Compound & Space group & Case & Functional & Remark & Highest phonon wavenumber at q = 0 (without LO–TO splitting) [cm-1] & lab value \\
\hline
R8 silicon & R-3 & - & PBEsol & without LO-TO splitting & 482 & Si (Fd-3m): highest zone-centre phonon 523 cm⁻¹ (298 K, Raman scattering) \\
nickel monosilicide (NiSi) & Pmmn & uniaxial strain ∥ [100]: -2.25% & r2SCAN & without LO-TO splitting & 418 & NiSi (Pnma): highest zone-centre phonon 398 cm⁻¹ (film, Raman scattering at room temperature) \\
Pd4C & Pm-3m & - & PBE & without LO-TO splitting & 250 & - \\
zinc-blende gallium antimonide & F-43m & biaxially strained by +2.4% in the (110) plane, cell otherwise fixed & MACE-MPA-0+D3(BJ) (machine-learned potential) & without LO-TO splitting & 198 & GaSb (F-43m): highest zone-centre phonon 226 cm⁻¹ (by Raman scattering, on a bulk sample) \\
Ni5PtFe2 & P4/mmm & - & PET-OMat-S (machine-learned potential) & without LO-TO splitting & 267 & - \\
Li2VNbO6 & R3 & - & PBE & without LO-TO splitting & 866 & - \\
Al7SrCaGe & P4mm & - & PET-OMat-S (machine-learned potential) & without LO-TO splitting & 382 & - \\
GaCdNi4Mn2 & R-3m & - & MACE-MPA-0 (machine-learned potential) & without LO-TO splitting & 226 & - \\
MgCaTe4 & P2_1/c & - & PET-OMAD-S (machine-learned potential) & without LO-TO splitting & 229 & - \\
NaCl-type hafnium carbide & - & -3% biaxial strain parallel to (001) & RPBE & without LO-TO splitting & 503 & - \\
AuAgIn8 & C222 & - & PBEsol & without LO-TO splitting & 153 & - \\
PbZrBa2O6 & P4/mmm & - & PBE & without LO-TO splitting & 653 & - \\
TaSi & Fm-3m & - & WC & without LO-TO splitting & 368 & - \\
Al2O2Se & I4/mmm & - & LDA & without LO-TO splitting & 738 & - \\
HfZrW2Cr2 & Imm2 & - & SevenNet-0 (machine-learned potential) & without LO-TO splitting & 198 & - \\
zinc telluride (ZnTe) & P6_422 & +0.75% biaxial strain parallel to (0001) & r2SCAN & without LO-TO splitting & 188 & unstrained ZnTe (zinc blende, F-43m): highest zone-centre phonon 177 cm⁻¹ (single crystal, 300 K, off-resonance Raman) \\